Calculated properties

| Formula | Space group | Case | Theory | Remark | Result | measured |
|---|---|---|---|---|---|---|
| silver copper mercury iodide (AgCuHgI4) | P222 | +2.4% biaxial strain parallel to (100) | GGA-PBE | without LO-TO splitting | ω_max(Γ) 131 1/cm | - |
| fluorite cadmium difluoride | Fm-3m | -4.5% [110] uniaxial strain | GGA-PBEsol | - | static dielectric constant ε_0 8 | unstrained CdF2 (cubic fluorite, Fm-3m): static permittivity 8 (radio-frequency impedance) |
| potassium tetrathiophosphate | I-42m | - | GGA-PBE | - | electron effective mass m* 0.51 mₑ | - |
| copper dichloride | - | free-standing 2D crystal, uniaxially strained in-plane by +3%, normal to a shortest lattice vector | GGA-PBE | doubtful | magnetic moment 0.0 μB per atom | - |
| Hf3V2N5 | Immm | - | GGA-PBE | - | magnetic moment 0.3 μB per atom | - |
| magnesium cadmium telluride (MgCdTe2) | P-4m2 | +1.2% [001] uniaxial strain | GGA-PBEsol | - | lattice parameter a 4.561 Å; lattice parameter c 6.514 Å; volumetric mass density 4.803 g/cm3; average nearest-neighbor distance 2.795 Å; minimum distance from Cd to its nearest neighbors 2.816 Å; maximum distance from Cd to its first-shell neighbors 2.816 Å | - |
| Cs2LiSbBr6 | Amm2 | [001]–[100] shear strain: +0.75% | HSE | - | computed E_gap 0.9 eV | - |
| ZrGe2SiS8 | Imm2 | under 4 GPa pressure | r²SCAN | - | computed E_gap 0.0 eV | - |
| CuInF4 | R-3m | - | GGA-PBE | - | largest atomic spin magnetic moment 0.125 Bohr magnetons | - |
| indium gallium antimonide (In3GaSb4) | P-43m | - | GGA-PBEsol | - | V/N 33 Å^3/atom | - |
| carborundum | P-6m2 | - | AM05 | - | heat of formation 0.9 eV per atom | SiC (phase not stated): formation enthalpy -66.2 kJ/mol (298 K) |
| wadsleyite (dimagnesium silicate) | Imma | -1% [001] uniaxial strain | rigid-ion Morse (force field) | - | elastic strain energy 0.554 meV per atom; applied uniaxial stress (σ > 0 for tension) -1.821 GPa | - |
| fluorite-type CoSi2 | Fm-3m | -0.5% uniaxial strain along [111] | GGA-PBE | - | DOS within ~0.2 eV of E_F 0.349 states/eV per atom; Fermi-surface average of v_F 7.393 10⁵ m/s; elastic strain energy 0.240 meV per atom; applied uniaxial stress (σ > 0 for tension) -1.203 GPa | - |
| CoFe | Cmmm | - | LDA | - | DOS within ~0.2 eV of E_F 0.860 states/eV per atom; Fermi-surface average of v_F 3.770 10⁵ m/s; spin polarization near E_F -65.48 %; largest atomic spin magnetic moment 2.702 Bohr magnetons | CoFe (Pm-3m): ordered moment 2.9 μB (for Fe) |
| hafnium zirconium oxide (Hf3ZrO8) | I-42m | +2% uniaxial deformation along [001], cell otherwise fixed | MACE-MPA-0 (machine-learned potential) | - | elastic strain energy 3.517 meV per atom; applied uniaxial stress (σ > 0 for tension) 4.751 GPa | - |
| Li3Cr3SiO8 | P2 | - | PBE+U | - | lattice parameter a 5.034 Å; cell parameter along the b axis 5.791 Å; lattice parameter c 5.124 Å; conventional unit-cell parameter β 107.6 degrees | - |
| cristobalite-type boron orthophosphate | I-4 | - | GGA-PBEsol | - | C33 158.8 GPa; C44 61.20 GPa; ν_H 0.110; aggregate compressional wave velocity V_P 7.030 km s⁻¹; S-wave velocity of the polycrystalline material 4.655 km s⁻¹; elastic Debye temperature θ_D 688.3 K | - |
| zirconium titanium sulfide (ZrTi3S8) | C222 | - | SevenNet-l3i5 (machine-learned potential) | - | heat of formation -1.2 eV per atom | - |
| TiPtPd2Si4 | Pm | -3% uniaxial strain along [010] | GGA-PBEsol | - | maximum distance from Si to its first-shell neighbors 2.688 Å; average Poisson strain 1.208 % | - |
| RuWNiAl | F-43m | on the lattice of RuCoNiAl | r²SCAN | - | DOS within ~0.2 eV of E_F 0.629 states/eV per atom; Fermi-surface average of v_F 3.441 10⁵ m/s; largest atomic spin magnetic moment 0.000 Bohr magnetons | - |
| titanium niobium nitride (TiNbN2) | P2/m | +1.6% biaxial strain parallel to (001) | LDA | - | DOS within ~0.4 eV of E_F 0.430 states/eV per atom; elastic strain energy 7.906 meV per atom; mean in-plane normal stress in the tension-positive convention 8.194 GPa | - |
| zirconium(III) nitride | P6_3/mmc | -0.5% [0001] uniaxial strain | r²SCAN | - | average Poisson strain 0.089 % | - |
| barium zirconium tin oxide (Ba3ZrSn2O9) | Cmmm | at the lattice parameters of Ba3ZrTi2O9 | GGA-PBE | - | electron effective mass m* 0.31 mₑ | - |
| Sb4S3SeTe2 | - | sheet | LDA | doubtful | electron affinity 4.6 eV | - |
| SiGe3O8 | C2 | +2% [010] uniaxial strain | GLLB-SC | - | electron effective mass m* 0.57 mₑ | - |
| niobium(IV) selenide | - | free-standing 2D crystal, both in-plane lattice constants changed by +0.75% | MACE-MPA-0 (machine-learned potential) | - | lowest q = 0 optical phonon frequency ν_opt (minus sign if imaginary) 109.9 1/cm | - |
| iron monosulfide | - | free-standing 2D crystal | GGA-PBEsol | - | work function 4.9 eV | - |
| Al2GeSiO7 | Cm | - | MACE-MPA-0 (machine-learned potential) | - | lowest q = 0 optical phonon frequency ν_opt (minus sign if imaginary) 43.76 1/cm | - |
| SrMg4Ti | P-6m2 | - | SevenNet-l3i5 (machine-learned potential) | - | heat of formation 0.1 eV per atom | - |
| rock-salt SnP | Fm-3m | - | GGA-PBEsol | - | DOS within ~0.2 eV of E_F 0.322 states/eV per atom | - |
| Ca3In2As4 | Pnnm | +3% biaxial strain in the (010) plane | MACE-MPA-0 (machine-learned potential) | - | elastic strain energy 11.22 meV per atom; mean in-plane normal stress in the tension-positive convention 2.121 GPa | - |
| PbSi5N8 | Pm | - | GFN1-xTB (tight binding) | doubtful | hole effective mass (harmonic mean over directions) 2.061 mₑ | - |